Calculated properties

* HfZrBi2Br2, sheet, +1.5% biaxial strain in its plane: DFT (LDA) theoretical bandgap 0.0 eV
* CsCl-type MnHg (Pm-3m): DFT (PBEsol) magnetic moment 0.0 μB per atom
* RbMnP₃O₉ (#146): PBE+U volume 17 A^3/atom
* Sc₂InN₃ (#164), +2% biaxial strain parallel to (10-10), zero out-of-plane strain: DFT (r2SCAN) (remark: doubtful) effective mass of electrons 0.57 mₑ
* Mg (#12): PET-OMat-S (machine-learned potential) bulk modulus B 30 GPa [lab value: Mg (hexagonal, P63/mmc): bulk modulus 36.9 GPa (single crystal, 0 K, Reuss value from single-crystal elastic constants)]
* FeRu (#123), uniaxial strain ε = +1% along [100]: r²SCAN+rVV10 (remark: doubtful) density of states within about 0.2 eV of the Fermi energy 1.292 states/eV per atom, mean magnitude of the group velocity on the Fermi surface 4.562 10⁵ m/s, energy difference ΔE with respect to the unstrained lattice 1.681 meV per atom, uniaxial stress σ (positive in tension) 4.728 GPa
* Zr₃Sn₃N₈ (#166): WC volume 14 A^3/atom
* PtNiSi (#194), external pressure of 2.5 GPa: DFT (PBEsol) lattice constant a 3.968 angstrom, unit-cell parameter c 5.398 angstrom, crystallographic density D_x 12.71 g/cm³, average nearest-neighbor distance 2.414 angstrom, minimum distance from Ni to its nearest neighbors 2.291 angstrom, maximum first-shell Ni–neighbour separation r_max 2.291 angstrom
* RbCuO (#139): DFT (PBEsol) volume 21 A^3/atom [lab value: volume 22.04 Å³/atom (diffraction)]
* MgNiSn₂H₆ (#38): rev-vdW-DF2 theoretical bandgap 0.0 eV
* half-Heusler NiMnSb (F-43m): TPSS magnetic moment 1.3 μB per atom [lab value: saturation moment per atom 1.28 μB (C1b)]
* NaTaN2 (R-3m), +3% biaxial strain in the (0001) plane: DFT (PBEsol) energy difference ΔE with respect to the unstrained lattice 30.48 meV per atom, mean in-plane stress (negative in compression) 13.21 GPa
* AlBNAs (#187), external pressure of 1.5 GPa: PBE+D3(BJ) (V − V_0)/V_0 -4.176 %
* ordered MgS₀.₅Se₀.₂₅Te₀.₂₅ (#156): DFT (PBE) ε_s 8
* Lu₂GaScS₆ (#187): HSE03 theoretical bandgap 1.4 eV
* Ag₂Cu₃InSn₂ (#6), uniaxial strain ε = +2% along [010]: DFT (PBE) density of states within about 0.2 eV of the Fermi energy 0.321 states/eV per atom, energy difference ΔE with respect to the unstrained lattice 1.144 meV per atom, uniaxial stress σ (positive in tension) 1.048 GPa
* cubic CsPbBr₃ (#221): PET-OMAD-S (machine-learned potential) volume 41 A^3/atom [lab value: volume 40.45 Å³/atom (diffraction)]
* NaBrF₂ (#166): DFT (PBEsol) (remark: doubtful) orientationally averaged effective hole mass (harmonic average) 2.676 mₑ
* D022 MoAl₃, under uniaxial strain of +1.6% in the [110] direction, other dimensions fixed: DFT (PBE) theoretical bandgap 0.0 eV [lab value: unstrained MoAl3 (phase not stated): band gap 0 eV (metallic, no gap)]
* corundum-type In₂O₃ (#167), +3% biaxial strain parallel to (0001), zero out-of-plane strain: DFT (PBE) theoretical bandgap 0.7 eV [lab value: unstrained In2O3 (corundum type, R-3c): band gap 3.0 eV (approximate)]
* ordered Ge₁.₅Si₁.₅N₄ (#9), (100) biaxial strain, ε = -0.5%: PET-OMAD-S (machine-learned potential) volume 11 A^3/atom
* Ni₂AlAsO₆ (#63): PBE+U E_form -1.8 eV atom⁻¹
* 1T-SnSSe, external pressure of 1.5 GPa: GW (G0W0@LDA) theoretical lowest direct bandgap 1.729 eV
* Pt₂Al₃ (#164): MEAM (force field) volume 16 A^3/atom